formula & symmetry & theory & remark & result & experimental value \\
\hline
Ag4SiO4 & #86 & DFT-HSE06 & - & high-frequency dielectric constant 4.63; index of refraction (n) 2.15; birefringence Δn 0.016; below-gap reflectance 0.133; electronic dipole polarizability 17.1 Å³ per formula unit & - \\
ZnSe2O5 & Pbcn & DFT-HSE06 & - & high-frequency dielectric constant 3.64; index of refraction (n) 1.91; birefringence Δn 0.040; below-gap reflectance 0.098; electronic dipole polarizability 12.0 Å³ per formula unit & - \\
CrAlIn2O6 & #146 & DFT-HSE06 & - & high-frequency dielectric constant 4.17; index of refraction (n) 2.04; birefringence Δn 0.062; below-gap reflectance 0.117; electronic dipole polarizability 13.0 Å³ per formula unit & - \\
cubic KClO4 & F-43m & DFT-r2SCAN & has imaginary modes & high-frequency dielectric constant 2.04; index of refraction (n) 1.43; birefringence Δn 0.000; below-gap reflectance 0.031; electronic dipole polarizability 6.39 Å³ per formula unit; highest polar longitudinal optical phonon frequency 1167 1/cm & KClO4 (orthorhombic, Pnma): refractive index = 1.4737 \\
Sr3CaO4 & Pm-3m & DFT-HSE06 & - & high-frequency dielectric constant 3.37; index of refraction (n) 1.83; birefringence Δn 0.000; below-gap reflectance 0.087; electronic dipole polarizability 13.8 Å³ per formula unit & - \\
AlAg2F5 & #71 & DFT-HSE06 & - & high-frequency dielectric constant 2.48; index of refraction (n) 1.57; birefringence Δn 0.043; below-gap reflectance 0.050; electronic dipole polarizability 8.13 Å³ per formula unit & - \\
BaPO3F & #14 & DFT-HSE06 & - & high-frequency dielectric constant 2.54; index of refraction (n) 1.59; birefringence Δn 0.013; below-gap reflectance 0.052; electronic dipole polarizability 7.30 Å³ per formula unit & - \\
Ba3Si6O12N2 & #147 & DFT-r2SCAN & - & high-frequency dielectric constant 2.97; ionic permittivity 6.84; index of refraction (n) 1.72; birefringence Δn 0.001; below-gap reflectance 0.070; electronic dipole polarizability 30.0 Å³ per formula unit & - \\
Ti2Cu2La2Ba2O11 & #123 & r2SCAN and HSE06 & - & high-frequency dielectric constant 5.00; index of refraction (n) 2.24; birefringence Δn 0.120; below-gap reflectance 0.146; electronic dipole polarizability 33.4 Å³ per formula unit; highest polar longitudinal optical phonon frequency 760 1/cm & - \\
VBF5 & #15 & DFT-HSE06 & - & high-frequency dielectric constant 1.91; index of refraction (n) 1.38; birefringence Δn 0.043; below-gap reflectance 0.026; electronic dipole polarizability 5.12 Å³ per formula unit & - \\
Ca3UO6 & R-3 & DFT-r2SCAN & - & high-frequency dielectric constant 3.59; ionic permittivity 5.92; index of refraction (n) 1.90; birefringence Δn 0.032; below-gap reflectance 0.096; electronic dipole polarizability 16.9 Å³ per formula unit & - \\
Ca3B4H12O3 & #36 & DFT-r2SCAN & - & high-frequency dielectric constant 2.85; ionic permittivity 4.87; index of refraction (n) 1.69; birefringence Δn 0.018; below-gap reflectance 0.066; electronic dipole polarizability 19.1 Å³ per formula unit & - \\
Sn3Sr2O8 & #186 & DFT-HSE06 & - & high-frequency dielectric constant 3.25; index of refraction (n) 1.80; birefringence Δn 0.159; below-gap reflectance 0.082; electronic dipole polarizability 20.6 Å³ per formula unit & - \\
Cu2MnGeS4 & I-42m & DFT-HSE06 & - & high-frequency dielectric constant 6.56; index of refraction (n) 2.56; birefringence Δn 0.072; below-gap reflectance 0.192; electronic dipole polarizability 23.5 Å³ per formula unit & - \\
Cu2BaSiSe3S & #1 & DFT-HSE06 & - & high-frequency dielectric constant 5.82; index of refraction (n) 2.41; birefringence Δn 0.336; below-gap reflectance 0.171; electronic dipole polarizability 28.2 Å³ per formula unit & - \\
BaGe4O9 & P321 & DFT-r2SCAN & - & high-frequency dielectric constant 3.24; ionic permittivity 7.28; index of refraction (n) 1.80; birefringence Δn 0.020; below-gap reflectance 0.082; electronic dipole polarizability 19.0 Å³ per formula unit & refractive index = 1.797 (at 589 nm, in the basal plane, polarizing microscope) \\
AuSr2Sb & #225 & r2SCAN and r2SCAN+rVV10 & - & high-frequency dielectric constant 18.6; ionic permittivity 10.5; index of refraction (n) 4.31; birefringence Δn 0.000; below-gap reflectance 0.389; electronic dipole polarizability 24.5 Å³ per formula unit & - \\
MgP4 & #14 & DFT-r2SCAN & - & high-frequency dielectric constant 9.14; ionic permittivity 3.05; index of refraction (n) 3.02; birefringence Δn 0.348; below-gap reflectance 0.253; electronic dipole polarizability 17.2 Å³ per formula unit & - \\
Sr2VO7P & #8 & DFT-HSE06 & - & high-frequency dielectric constant 2.83; index of refraction (n) 1.68; birefringence Δn 0.024; below-gap reflectance 0.065; electronic dipole polarizability 15.5 Å³ per formula unit & - \\
BaAlBO3F2 & #176 & DFT-r2SCAN & - & high-frequency dielectric constant 2.67; ionic permittivity 6.32; index of refraction (n) 1.63; birefringence Δn 0.040; below-gap reflectance 0.058; electronic dipole polarizability 8.27 Å³ per formula unit & - \\
V2MnTeO7 & #2 & r2SCAN+U and HSE06 & - & high-frequency dielectric constant 4.37; ionic permittivity 5.81; index of refraction (n) 2.09; birefringence Δn 0.153; below-gap reflectance 0.124; electronic dipole polarizability 18.2 Å³ per formula unit & - \\
HgZn3S4 & Pmn21 & DFT-HSE06 & - & high-frequency dielectric constant 5.61; index of refraction (n) 2.37; birefringence Δn 0.035; below-gap reflectance 0.165; electronic dipole polarizability 24.3 Å³ per formula unit & - \\
CrYSeO6 & #163 & r2SCAN+U and HSE06 & - & high-frequency dielectric constant 3.93; ionic permittivity 9.19; index of refraction (n) 1.98; birefringence Δn 0.168; below-gap reflectance 0.109; electronic dipole polarizability 12.2 Å³ per formula unit & - \\
BaTm2NiO5 & Pnma & r2SCAN+U and HSE06 & - & high-frequency dielectric constant 4.13; ionic permittivity 12.1; index of refraction (n) 2.03; birefringence Δn 0.021; below-gap reflectance 0.116; electronic dipole polarizability 14.4 Å³ per formula unit & - \\